Crystal & Symmetry & System & Method & Remark & Result & experimental value \\
\hline
orthorhombic intermetallic AuCu$_3$In & Imma & - & PET-MAD-S 1.6 (machine-learned potential) & - & lowest optical phonon at the zone centre (negative if imaginary) 47.08 cm⁻¹ & - \\
orthorhombic intermetallic RuNi$_5$ & Pmmn & - & PBEsol & without LO-TO splitting & highest zone-center phonon 283 cm⁻¹ & - \\
monoclinic lanthanum palladium tin germanide La$_2$Pd$_6$SnGe & C2/m & - & r2SCAN & - & volume 20.9 Å³ per atom & - \\
Ca6In2O & Fm-3m & N substituting for O, 1 in 4 & r2SCAN & - & lattice constant a 9.991 Å; mean distance from the doped site to its 6 nearest neighbours 2.391 Å; change in volume per atom 0.835 % & - \\
Hf5Ga2Sb & Fmmm & As substituting for Sb, 1 in 4 & r2SCAN & - & substitution energy -0.54 eV & - \\
hexagonal Ca$_3$Ag$_3$As$_2$Sb & P-62m & - & PBEsol & - & volume 21.6 Å³ per atom & - \\
rhombohedral tungsten molybdenum selenide WMoSe$_4$ & R3m & neutral antisite tungsten on the molybdenum sublattice, 24 atoms/cell & HSE06 & - & computed widest gap near the Fermi level 1.439 eV; computed gap between filled and empty levels 1.439 eV & Mo0.5W0.5Se2 (monolayer, P63/mmc): optical gap 1.57 eV (monolayer, 300 K, photoluminescence) \\
CuMoO$_4$-III & - & (100) slab, 13.9 Å slab & r2SCAN & not the ground state & ionization energy 5.38 eV & - \\
orthorhombic Mg$_2$SiO$_4$ & Cmc2$_1$ & cobalt dopant on a magnesium site (4-fold site), on 1 of 12 sublattice sites & HSE06 & - & lattice constant a 2.759 Å; lattice constant b 9.390 Å; lattice constant c 9.372 Å; change in volume per atom 0.311 % & - \\
A15 Ta3Au & Pm-3n & As substituting for Au, 1 in 8 & TPSS & - & density of states within about 0.4 eV of the Fermi level 1.030 states/eV per atom & - \\
rhombohedral lanthanum lutetium oxide LaLuO$_3$ & R-3 & (0001) slab, 10.2 Å slab & PBEsol & - & surface energy 1.00 J/m² & - \\
Zr2PbC & P63/mmc & (11-20) surface, 5.1 Å film & PBEsol & - & surface energy 1.99 J/m² & - \\
Sc2RuCo & P4/mmm & (110) surface, 8.8 Å film & HISS & doubtful: it includes the strain energy of another functional's geometry & surface energy 2.29 J/m² & - \\
tetragonal gold indium bismuth antimonide Au$_2$In$_2$BiSb & P-4m2 & - & LDA & - & density of states within about 0.4 eV of the Fermi level 0.405 states/eV per atom & - \\
La2Au & Pnma & (001) surface, 18.8 Å film & WC & - & work function 1.55 eV & - \\
trigonal intermetallic Co$_4$Ag$_5$Cu$_3$ & P3m1 & - & OFR2 & doubtful: it includes the strain energy of another functional's geometry & formation energy 0.22 eV per atom & - \\